compound	space group	system	theory	volume [Å³/atom]	experiment
C<sub>5</sub>Si<sub>4</sub>Sn	I-4m2, tetragonal	(100) biaxial strain, ε = +0.75%	PET-MAD-S 1.6 (machine-learned potential)	11.5	-
NiAs-type IrSn	-	+4.5% axial strain in the [1-100] direction	DFT (PBE)	20.1	unstrained IrSn (P63/mmc): volume 19.05 Å³/atom (diffraction)
Ga<sub>3</sub>InN<sub>4</sub>	P3m1, trigonal	-	DFT (PBEsol)	12.4	-
BaO<sub>9</sub>Sn<sub>3</sub>Sr<sub>2</sub>	P4/mmm, tetragonal	(001) biaxial strain, ε = +3%	rigid-ion Morse (force field)	14.2	-